DFT results

Q: What does r2SCAN+rVV10 give for orthorhombic AlOCl (Pmmn, no. 59)?
A: The V/N is 14.7 Å^3/atom.
Experimentally, it has a volume of 16.71 Å³/atom (diffraction).

Q: What does DFT (r2SCAN) give for tetragonal MnCoIrSi (manganese cobalt iridium silicide) (P4_2/mmc, no. 131)?
A: The formation energy per atom is -0.53 eV atom⁻¹.

Q: What does hybrid DFT (HSE06) give for Ba3Er2O6 (R-3c) (remark: 4f moments left out)?
A: The magnetic moment is 0.00 μB per atom.

Q: What does DFT (r2SCAN) give for tetragonal Li2Ag4S3 (lithium silver sulfide) (I-42m, no. 121)?
A: The volumetric mass density is 4.90 g/cm³ and the E_coh is 3.20 eV atom⁻¹.